We ran GW (G0W0@PBE) on wurtzite magnesium telluride (P63mc, no. 186) (input structure: wurtzite (B4)) and found that its calculated band gap is 3.53 eV. Experiment gives it a band gap of 3.49 eV (β, wurtzite, direct).
When alpha-cesium chloride (Pm-3m, no. 221) (biaxially strained by +1.5% in the (001) plane, cell otherwise fixed) is calculated with GGA-PBE (remark: without LO-TO splitting), the top optical phonon is 66 cm-1. In the lab, CsCl (Pm-3m) shows a highest zone-centre phonon of 101 cm⁻¹ (film, far-infrared transmission).
We ran GGA-PBE on NbSiC2 (P3m1, no. 156) and found that its volume is 12.4 Å³/atom.
When a freestanding sheet of GeBi2Te4 (uniaxial strain of -0.8% in the sheet plane, transverse to the shortest primitive vector) is calculated with GGA-PBE (remark: doubtful: the k-points may have missed a band edge, or a crossing of bands), the hole mass (harmonic mean over directions) is 0.451 m_e.
When SiC (silicon carbide) (P-6m2, no. 187) is calculated with GGA-PBE, the volume is 9.2 Å³/atom. Experimentally, SiC (24-layer polytype, R3m) has a volume of 10.37 Å³/atom (diffraction).
When Li4TiCO6 (C2, no. 5) ((001) biaxial strain, ε = -3%) is calculated with r²SCAN, the volume is 9.8 Å³/atom.
We ran GGA-PBEsol on Ce3HfO8 (C2/m) and found that its bulk modulus is 207 GPa.
We ran r²SCAN on TiTa2NbO8 (Cmmm, no. 65) (remark: doubtful: it includes the strain energy of another functional's geometry) and found that its energy of formation is -2.98 eV/atom.
We ran LDA+U on AuSbV2O7 (C2, no. 5) (remark: doubtful) and found that its hole mass (harmonic mean over directions) is 1.931 m_e.
We ran r2SCAN+rVV10 on cubic barium titanate (Pm-3m, no. 221) and found that its hole mass (harmonic mean over directions) is 1.173 m_e.
When WPtS2Se2 (C2/m, no. 12) (at 2 GPa) is calculated with rVV10, the density of states within about 0.2 eV of the Fermi level is 0.484 states/eV per atom.
When Mg4HfSiO8 (C2/m, no. 12) ([010] axis strained uniaxially by +2%) is calculated with GGA-PBE, the energy relative to the unstrained cell is 2.114 meV/atom and the uniaxial stress, positive in tension is 3.244 GPa.